compound & symmetry & case & experiment & theory & remark & result \\
\hline
TaW & R-3m & - & - & LDA & - & density of electronic states g(E) within roughly 0.2 eV on either side of the Fermi level 0.851 states/eV per atom; mean carrier speed at the Fermi energy 6.046 10⁵ m/s; energy relative to the Cmmm phase 419.2 meV/atom \\
SnSiO4 & Cmmm & +1% biaxial strain in the (001) plane & - & CHGNet 0.3.0 (machine-learned potential) & without LO-TO splitting & highest phonon wavenumber at q = 0 (without LO–TO splitting) 767 cm⁻¹ \\
Hf$_{2}$ZrTiO$_{8}$ & Pmm2, #25 & 4.5 GPa & - & r2SCAN & doubtful & effective mass of electrons 2.95 m₀ \\
ordered SnS$_{1.25}$Se$_{0.75}$ & Pm, #6 & Pm-ordered, unlike-pair fraction 33% & SnS1.25Se0.75 (alloy, P-3m1): optical gap = 1.71 eV (300 K, piezoreflectance) & revTPSS & - & calculated VBM–CBM gap 0.63 eV \\